formula; symmetry; measured; theory; result
NbWB4; P6/mmm; -; r²SCAN; net magnetic moment 0.00 μB per atom
SrGa₂Cl₈; #82; -; r2SCAN+rVV10; computed band gap 4.68 eV
Li3Ca2MgAs3; R3m; -; r2SCAN, of the electrons alone, at long wavelengths; "birefringence 0.143; refractive index 2.763"
URu3B; Pm-3m; -; r²SCAN; "largest atomic moment 1.51 μB; magnetisation 0.15 T; size of the spin polarisation at Fermi level 59 %; lead of parallel spins over the best other order 62 meV per magnetic atom"
Rb₂NbVO₆; #11; -; r²SCAN; formation energy -2.62 eV per atom
Ca(SCN)2; C2/m; -; r²SCAN; electronic permittivity 3.53
Na₂HgI₄; #115; -; r2SCAN with spin-orbit coupling; valley splitting of the valence edge in r2SCAN 0.000 meV
ScBC; P-6m2; -; r²SCAN; "density 4.20 g/cm³; cohesive energy 6.61 eV/atom; states at Fermi level 0.094 per eV per atom"
Sr₂SF₂; #164; -; HSE; computed band gap 4.62 eV
ScBr₃Cl₆; #148; -; r2SCAN+rVV10; bulk modulus 7 GPa
chalcopyrite MgSiAs₂; -; optical gap = 1.83 eV (at an unstated temperature); G0W0 from r2SCAN; "least direct gap by G0W0 from r2SCAN 2.17 eV; excess of the least direct gap over the band gap by G0W0 from r2SCAN 0.00 eV"
LaCd₃; #225; -; r²SCAN; "logarithmic mean energy of the phonons that couple in r2SCAN 7.3 meV; London penetration depth without defects in r2SCAN 47 nm; coherence length without defects in r2SCAN 3193 nm; product of λ and the phonons' mean square energy in r2SCAN 40 meV²; thermodynamic critical field at 0 K 2 mT"
SnCl₄; #215; -; r²SCAN; "field gradient Vzz at Cl 25.54 10²¹ V/m²; asymmetry η of the gradient at Cl 0.00; quadrupole resonance frequency of ³⁵Cl 25.23 MHz; quadrupole coupling of ³⁵Cl 50.46 MHz"
Ca₃Au₅; #189; -; GGA-PBEsol; "density 10.35 g/cm³; states at Fermi level 0.32 per eV per atom"
AgAu₃Se₂; #166; -; r2SCAN+rVV10; computed band gap 1.09 eV
MgPdCd; #62; -; r²SCAN; computed band gap 0.00 eV